{"formula": "cotunnite-type BaF2", "xc": "PET-OMAD-S (machine-learned potential)", "remark": "without LO-TO splitting", "maximum zone-center phonon frequency (no LO-TO splitting) [cm⁻¹]": 327, "measured": "BaF2 (fluorite, Fm-3m): highest zone-centre phonon 240.9 cm⁻¹ (single crystal, 300 K, Raman spectroscopy)"}
{"formula": "BN", "sg": "F-43m", "xc": "SevenNet-l3i5 (machine-learned potential)", "remark": "without LO-TO splitting", "maximum zone-center phonon frequency (no LO-TO splitting) [cm⁻¹]": 801, "measured": "highest zone-centre phonon 1054 cm⁻¹"}
{"formula": "ScSn", "sg": "Cmcm", "xc": "hybrid DFT (HSE06)", "remark": "without LO-TO splitting", "maximum zone-center phonon frequency (no LO-TO splitting) [cm⁻¹]": 232}
{"formula": "BiZnAsSe", "sg": "R3m", "xc": "hybrid DFT (HSE06)", "remark": "without LO-TO splitting", "maximum zone-center phonon frequency (no LO-TO splitting) [cm⁻¹]": 231}
{"formula": "RhAlTi2", "sg": "P4/mmm", "xc": "MACE-MPA-0 (machine-learned potential)", "remark": "doubtful: it relaxed to a cell whose proportions differ from the given one's by over 8%; without LO-TO splitting", "maximum zone-center phonon frequency (no LO-TO splitting) [cm⁻¹]": 342}
{"formula": "CoPdSi2", "sg": "Pmc21", "xc": "PET-OMat-S (machine-learned potential)", "remark": "without LO-TO splitting", "maximum zone-center phonon frequency (no LO-TO splitting) [cm⁻¹]": 406}
{"formula": "GaAsSSe3", "sg": "P1", "xc": "hybrid DFT (HSE06)", "remark": "without LO-TO splitting", "maximum zone-center phonon frequency (no LO-TO splitting) [cm⁻¹]": 398}
{"formula": "Na2TeBr4I2", "sg": "I4/m", "xc": "DFT (PBEsol)", "remark": "without LO-TO splitting", "maximum zone-center phonon frequency (no LO-TO splitting) [cm⁻¹]": 170}